Computed values

SOGGA predicts that Sc3IrO (space group Cmcm, orthorhombic) has a DOS within ~0.4 eV of EF of 0.762 states/eV per atom. PBEsol gives Sn substituting for Bi in Ag4BiSb (space group F-43m) (1 in 4) (remark: doubtful) a DOS within ~0.4 eV of EF of 0.354 states/eV per atom. SOGGA gives a neutral Nb antisite on the Mo site (next to 8 W) in Nb2W4Mo3 (space group P-3m1, trigonal) (periodic cell with 36 atoms) a DOS within ~0.4 eV of EF of 0.482 states/eV per atom. HSE06 predicts that Co2Pt5Ni5 (space group C2/m) (remark: doubtful: the cell isn't fully relaxed) has a DOS within ~0.4 eV of EF of 0.366 states/eV per atom, a DOS spin polarization near EF of -36.70 % and a largest local magnetic moment (spin contribution) of 2.396 Bohr magnetons. PBEsol gives a neutral Ge antisite on the Sn site (next to 3 C and 1 Ge) in Sn2Si6C5Ge3 (space group Pm, monoclinic) (periodic cell with 32 atoms) a DOS within ~0.4 eV of EF of 0.187 states/eV per atom. HSE06 predicts that Y3Zn2Ga4 (space group C2/m, monoclinic) has a DOS within ~0.4 eV of EF of 0.360 states/eV per atom. N12 gives Sn2Si5C6Ge (space group P1, triclinic) a DOS within ~0.4 eV of EF of 0.094 states/eV per atom. PBEsol gives Si incorporated on the Al sublattice in Ti2AgAl3 (space group R-3m, rhombohedral) (on 1 of 12 sublattice sites) a DOS within ~0.4 eV of EF of 0.832 states/eV per atom and a largest local magnetic moment (spin contribution) of 0.000 Bohr magnetons. WC gives Mn substituting for Co (next to 4 Co and 4 Ir) in IrCo2Ga (space group F-43m) (25% Mn) a DOS within ~0.4 eV of EF of 0.823 states/eV per atom, a DOS spin polarization near EF of -14.95 %, a total spin moment ms of the cell of 7.685 Bohr magnetons and a largest local magnetic moment (spin contribution) of 3.025 Bohr magnetons. LDA gives NiSiP2 (space group P-4m2, tetragonal) a DOS within ~0.4 eV of EF of 0.412 states/eV per atom. r2SCAN+D3(BJ) gives a neutral vacant Cu site in Hf4CuZn (space group P4/mcc, tetragonal) (periodic cell with 24 atoms) a DOS within ~0.4 eV of EF of 0.949 states/eV per atom. r2SCAN+SOC gives a neutral vacant C site (next to 6 Ta) in TaWC (space group P-3m1, trigonal) (periodic cell with 48 atoms) a DOS within ~0.4 eV of EF of 0.399 states/eV per atom. r2SCAN gives W2Co3CuNi2 (space group C2, monoclinic) a DOS within ~0.4 eV of EF of 0.633 states/eV per atom and an alloy formation enthalpy from the R32 parent compounds W2Co3Ni3 and W2Co3Cu3 of -10.43 meV/atom. HSE06 predicts that Sr2InAuN2 (space group P4mm, tetragonal) has a DOS within ~0.4 eV of EF of 0.450 states/eV per atom. r2SCAN predicts that a neutral vacant Cd site in LaPdCd (space group P31m, trigonal) (periodic cell with 27 atoms) has a DOS within ~0.4 eV of EF of 0.701 states/eV per atom. AM05 gives Y2TaNbSe8 (space group C2, monoclinic) a DOS within ~0.4 eV of EF of 0.113 states/eV per atom. PBEsol gives a neutral vacant Mg site (next to 6 Mg and 8 Rh) in Mg3TiRh4 (space group R-3m, rhombohedral) (periodic cell with 32 atoms) a DOS within ~0.4 eV of EF of 0.463 states/eV per atom. HISS predicts that Cu substituting for Pt (12-fold site) in Pt5InGe (space group P4/mmm) (1 in 20) has a DOS within ~0.4 eV of EF of 0.244 states/eV per atom. LDA predicts that SnSi3CGe3 (space group Amm2, orthorhombic) has a DOS within ~0.4 eV of EF of 0.251 states/eV per atom. r2SCAN+D3(BJ)-ATM gives Cd incorporated on the Zn sublattice in ScHf2Rh4Zn (space group R-3m, rhombohedral) (on 1 of 4 sublattice sites) a DOS within ~0.4 eV of EF of 0.520 states/eV per atom. MS2 gives CaPd2O4 (space group I41/a, tetragonal) a DOS within ~0.4 eV of EF of 0.684 states/eV per atom. r2SCAN+SOC gives Nb3V2W3 (space group Cmmm, orthorhombic) a DOS within ~0.4 eV of EF of 1.043 states/eV per atom and an alloy formation enthalpy from the Cmmm parent compounds V5W3 and Nb5W3 of 28.95 meV/atom. PBEsol gives ScOsGe (space group P-62m, hexagonal) a DOS within ~0.4 eV of EF of 0.293 states/eV per atom. HSE06 predicts that a neutral Nb-on-Mo antisite (next to 3 C and 3 N) in NbMo3C2N2 (space group P-6m2) (32-atom cell) has a DOS within ~0.4 eV of EF of 0.195 states/eV per atom. PBEsol gives a neutral Y antisite on the Al site in MgYScAl (space group F-43m, cubic) (periodic cell with 32 atoms) a DOS within ~0.4 eV of EF of 0.829 states/eV per atom. HSE06 predicts that Ir3Rh5Co8 (space group P3m1) (remark: doubtful: the cell isn't fully relaxed) has a DOS within ~0.4 eV of EF of 0.524 states/eV per atom, a DOS spin polarization near EF of -14.83 % and a largest local magnetic moment (spin contribution) of 2.378 Bohr magnetons. HSE06 predicts that Sr2CaTaO6 (space group P21/c, monoclinic) has a DOS within ~0.4 eV of EF of 0.608 states/eV per atom. r2SCAN predicts that orthorhombic RuB2 has a DOS within ~0.4 eV of EF of 0.228 states/eV per atom, a modulus of rigidity (Hill average) of 181.4 GPa, a Hill-averaged Young's modulus of 451.9 GPa, a Poisson's ratio νH in the Hill approximation of 0.246, a speed of sound (longitudinal, polycrystalline) of 8.427 km s⁻¹ and an isotropic aggregate VS of 4.892 km s⁻¹. As measured, it has a Young's modulus of 366 GPa (polycrystal, nanoindentation). LDA gives P substituting for N (site 1 of 3) in Al5BN3As3 (space group P3m1) (1 in 12) a DOS within ~0.4 eV of EF of 0.102 states/eV per atom. HISS predicts that MgTi2Pd4Zn (space group R-3m) has a DOS within ~0.4 eV of EF of 0.562 states/eV per atom. r2SCAN gives a neutral Ge antisite on the Ga site in PtGaGe (space group F-43m, cubic) (periodic cell with 24 atoms) a DOS within ~0.4 eV of EF of 0.279 states/eV per atom. HSE06 predicts that Ta4GaGeC2 (space group P-6m2, hexagonal) has a DOS within ~0.4 eV of EF of 0.307 states/eV per atom.